DFT results

Q: What does PBE+D3(BJ) give for the tungsten molybdenum sulfide W3MoS8 [Pmm2] (-2.4% biaxial strain parallel to (010))?
A: The volume is 16.7 A^3/atom.

Q: What does GLLB-SC give for the tin carbide SnC [P63mc]?
A: The electron band mass is 0.08 m0.

Q: What does GGA-PBE give for the zirconium platinum nickel silicide ZrPt2NiSi4 [Pm] (-1.2% axial strain in the [001] direction)?
A: The average DOS within approximately ±0.2 eV of the Fermi level is 0.542 states/eV per atom, the total energy per atom referenced to zero strain is 0.465 meV atom⁻¹ and the uniaxial tensile stress (negative in compression) is -0.924 GPa.

Q: What does GGA-PBE give for AsNb6P5 [Cm] (+1% axial strain in the [001] direction)?
A: The longest center-to-vertex distance in the As coordination polyhedron is 2.619 Å and the average Poisson strain is -0.332 %.

Task: estimate the r²SCAN result for the copper zinc sulfide CuZnS2 [P3m1] (+3% biaxial strain in (0001), no Poisson relaxation).
Answer: average DOS within approximately ±0.2 eV of the Fermi level 0.520 states/eV per atom, Fermi-surface average of vF 3.597 10⁵ m/s, total energy per atom referenced to zero strain 18.36 meV atom⁻¹ and average in-plane stress (tensile positive) 5.015 GPa

Experiment gives unstrained NaAgO (I-4m2) a volume of 17.37 Å³/atom (diffraction).
Task: estimate the PET-MAD-S 1.6 (machine-learned potential) result for the sodium silver oxide NaAgO [F-43m] (+2% biaxial strain parallel to (001)).
Answer: volume 15.1 A^3/atom

Task: estimate the SevenNet-l3i5 (machine-learned potential) result for I2K2Na2O [I4/mmm] (remark: without LO-TO splitting).
Answer: highest-frequency Γ mode without LO–TO splitting 374 cm^-1

Q: What does r²SCAN give for the tantalum tungsten carbide Ta3W2C5 [R-3m] (at 4 gigapascals) (remark: doubtful)?
A: The average DOS within approximately ±0.2 eV of the Fermi level is 0.310 states/eV per atom.